First-principles data

Within MACE-MPA-0 (machine-learned potential), PbCrO4 (space group Cmmm) is found to have an average volume per atom of 12.2 Å³/atom. As measured, PbCrO4 (P21/c) has a volume of 14.62 Å³/atom (diffraction).
Within PBE0@PBE, monoclinic Ga2S3 (space group Cc) is found to have a calculated electronic band gap of 3.65 eV. When it is measured, the band gap is 3.4 eV.
Within r²SCAN, a (001) slab of Mo2CoS4 (space group C2/m) (5.4-Å-thick slab) is found to have an electron work function of 5.18 eV.
Within PBE+D3(BJ), a neutral gallium vacancy (site 1 of 8) in ordered GaTe0.5Se0.5 (space group P3m1) (periodic cell with 48 atoms) is found to have an average outward displacement of the defect's nearest neighbors of 0.029 Å and a maximum change in position of a host atom of 0.526 Å.